Calculations on RaSc(BO3)F2 (P-62c) with r2SCAN yield a crystallographic density Dx of 5.57 g/cc, a formation energy with respect to competing phases of 29 meV atom⁻¹ and an energy of cohesion of 6.29 eV/atom.
With r2SCAN+rVV10, we obtain for the (332) face of W2Si (I4/mcm) a surface energy of 3.0 J m-2.
With r2SCAN+rVV10, we obtain for Ge2SiSe6 (C2/c) a volume per atom of 27 Å³/atom.
Calculations on Li2Ti4O9 (P-3c1) with Meep, on r2SCAN with the gap of HSE06 yield a flat-lens zone efficiency η under 633 nm illumination of 42.8 %.
Experiment gives Ba3ZrRu2O9 (P63/mmc) a volume of 13.76 Å³/atom (diffraction). With r2SCAN, we obtain for Ba3ZrRu2O9 (P63/mmc) a volume per atom of 14 Å³/atom.
Calculations on Fe5GaAl2 (P4/mmm) with r2SCAN yield a calculated energy band gap of 0.0 eV.
Calculations on AlGeSe3 (R-3) with r2SCAN+D4 yield a compression modulus of 35 GPa.
Calculations on Sc2AgHg (Fm-3m) with r2SCAN+rVV10 yield a volume per atom of 20 Å³/atom.
With r2SCAN+U, we obtain for LiCaCrF6 (P-31c) a compression modulus of 71 GPa.
Calculations on MgHg12 (Im-3) (gap: HSE06, wavelength: 248, period: 100, width: 30, height: 150) with Meep, on PBEsol yield a wire-grid extinction ratio (ER) at λ = 248 nm of 6.6 dB and a TM transmittance of the wire-grid polarizer at 248 nm of 37 %.
Calculations on AgCuMgSiTe4 (I-4) with r2SCAN+rVV10 yield a heat of formation of -0.3 eV/atom.
Calculations on NaNdBr4 (P2/c) with r2SCAN+rVV10 yield a volume per atom of 33 Å³/atom.
With HSE06, we obtain for SrLa2O4 (Cmce) a heat of formation of -3.1 eV/atom.
Calculations on CaMo2O4 (Fd-3m) with derived from Berry phases for the Born charges (r2SCAN+U) yield a maximum principal value of the molybdenum Born effective charge tensor of 4.70 e.
With r2SCAN, we obtain for MgCdSn2As4 (I-4) a calculated energy band gap of 0.5 eV.
Calculations on CaMg5Sb4 (P-3m1) (temperature: 900, bands: hse06) with Boltzmann transport at a constant relaxation time (r2SCAN's bands fitted to HSE06's, with spin-orbit coupling) yield a Seebeck coefficient α (no doping, 900 K) of -127 uV/K.
Calculations on Er2TeSe (R-3m) with r2SCAN+rVV10 (remark: 4f moments left out) yield a magnetic moment per atom of 0.0 Bohr magnetons per atom.
With r2SCAN, harmonic, we obtain for full-Heusler Co2FeAl a lowest zone-centre optical mode frequency calculated with r2SCAN (negative if imaginary) of 255 1/cm, a frequency of the top phonon branch at Γ at the r2SCAN level, ignoring LO-TO splitting of 363 1/cm, a r2SCAN frequency of the softest cell-doubling mode (imaginary shown as negative) of 174 1/cm, a phonon ω_min (r2SCAN, negative if imaginary, else 0) of 0 1/cm, a maximum phonon frequency (r2SCAN) of 380 1/cm and a r2SCAN phonon frequency averaged over all modes of 256 1/cm.
Calculations on Ga2Se5 (C2/m) with r2SCAN+D4 yield a heat of formation of -0.5 eV/atom.
With a thermal average over PBEsol's bands (fitted to HSE06's), we obtain for CaGa2P2 (P63/mmc) a m*_cond (electrons, HSE06 bands) of 0.313 m0 and a m*h,cond (HSE06 bands) of 0.206 m0.
With r2SCAN, we obtain for Sr3SnN3 (R-3) a heat of formation of -0.7 eV/atom.
Calculations on the (311) surface of zinc-blende GeSi (F-43m) with r2SCAN (remark: may be polar) yield a surface energy of 1.5 J m-2.
Calculations on Cs2ZrSe3 (Cmcm) with HSE06, on the structure from r2SCAN, of the electrons alone, at long wavelengths yield a HSE06-calculated refractive-index anisotropy Δn of 0.362 and a refractive index from the HSE06 hybrid functional of 2.080.
With r2SCAN, we obtain for the (101) face of trirutile zinc antimonate a surface energy of 1.4 J m-2.